| Compound | Space group | System | Theory | V/N [A^3/atom] | observed |
|---|---|---|---|---|---|
| Na2Si2O5 | Ccc2 | - | PBEsol | 13.8 | Na2Si2O5 (P21/c): volume = 13.64 Å³/atom (diffraction) |
| yttrium iron germanide YFe2Ge2 | I4/mmm, tetragonal | spin-paired calculation | r²SCAN | 15.8 | - |
| aluminum orthotantalate | Pnc2, orthorhombic | - | PBE | 10.4 | AlTaO4 (C2/m): volume = 11.73 Å³/atom (diffraction) |
| A15 Mo3Os | - | - | PBE | 15.5 | volume = 15.34 Å³/atom (diffraction) |
| BaTa2N4 | Cmcm | - | r²SCAN | 13.3 | - |
| Ca2ZrI6 | P2/m | - | r2SCAN+rVV10 | 37.8 | - |
| Li6PdBr6Cl2 | I4/mmm, tetragonal | - | r²SCAN | 21.0 | - |
| potassium titanium fluoride KTiF3 | Pm-3m, cubic | - | r2SCAN+rVV10 | 14.5 | - |